## Ga5Al2Sb7 (I-4m2), -2.4% uniaxial strain parallel to [001]
PBEsol results
remark: doubtful: the gap is so narrow that the bands may be inverted
harmonic mean of the directional hole effective masses: 0.053 m0

## HfZr4Hg (P4/mmm)
PBEsol results
average DOS within approximately ±0.2 eV of the Fermi level: 1.076 states/eV per atom
Voigt–Reuss–Hill shear modulus: 37.29 GPa
Hill-averaged Young's modulus: 99.97 GPa
second-order elastic constant C11: 160.2 GPa
second-order elastic constant C12: 57.90 GPa
second-order elastic constant C13: 89.86 GPa

## Hf2PtS6 (C2/m), at p = 6 GPa
HISS results
remark: doubtful
CBM effective mass: 0.39 m0

## ordered CaAlSi0.5Ge0.5O4F (C2)
SevenNet-0+D3(BJ) (machine-learned potential) results
formation enthalpy: -3.04 eV atom⁻¹

## Ti5Al4 (P63/mcm)
PBEsol results
formation enthalpy: -0.34 eV atom⁻¹

## Au2CdSiSe4 (I-42m)
r2SCAN results
lowest optical-branch frequency at the BZ center (negative for an imaginary mode): -33.94 cm-1

## La2GaTe (Cmcm)
r2SCAN results
theoretical electronic band gap: 0.00 eV

## B2 NiMn (Pm-3m)
r2SCAN results
V/N: 12.4 Å³ per atom
experiment: volume 13.23 Å³/atom (diffraction)

## Mg7P3 (P6_3mc)
HSE06 results
theoretical electronic band gap: 0.00 eV

## Cd4IrAuIn2 (P-6m2)
LDA results
remark: doubtful: it includes the strain energy of another functional's geometry
formation enthalpy: -0.07 eV atom⁻¹

## C4I2F6Te (C2/c)
SevenNet-0+D3(BJ) (machine-learned potential) results
formation enthalpy: -0.73 eV atom⁻¹

## NbMo (R-3m)
AM05 results
remark: doubtful: it includes the strain energy of another functional's geometry
energy per atom referenced to the Imm2 structure: 382.8 meV/atom